[PBE] CoPt3Ge4 [Pm], +1.6% biaxial strain in the (010) plane: computed band gap = 0.0 eV
[PBE] Fe5Ge2MnSn2 [No. 8]: magnetic moment per atom = 1.1 μB per atom
[PBEsol] FeMnP [No. 129]: E_f = -0.6 eV/atom
[LAK] PbSnO3 [Pm-3m], on the lattice of BaSnO3: compression modulus = 133 GPa
[LDA] CsCl-type MgRh [No. 221]: density of states within about 0.2 eV of the Fermi energy = 0.663 states/eV per atom, ⟨vF⟩ = 5.722 10⁵ m/s
[GFN1-xTB (tight binding)] wurtzite Si0.5Ge0.5, +3.6% biaxial strain in the (0001) plane, other dimensions held (remark: without LO-TO splitting): highest-frequency Γ mode without LO–TO splitting = 296 cm^-1 [experiment: Si0.5Ge0.5 (diamond-type random alloy, Fd-3m): highest zone-centre phonon = 490 cm⁻¹ (film, 300 K, Raman scattering)]
[PBEsol] KNbO3 [No. 221], +1.5% biaxial strain in the (001) plane: calculated density = 4.610 g/cc, mean nearest-neighbour distance = 2.168 Å, shortest bond length from K to its first coordination sphere = 2.831 Å, longest K–neighbour distance in the first coordination sphere = 2.860 Å, relative change in the (001) interplanar spacing = -0.525 % [experiment: unstrained KNbO3 (cubic perovskite, Pm-3m): density = 4.634 g/cm³ (calculated from crystal structure)]
[PBE+SOC] CGeTa2 [No. 156]: density of states at the Fermi level = 0.536 states/eV per atom, ⟨vF⟩ = 3.388 10⁵ m/s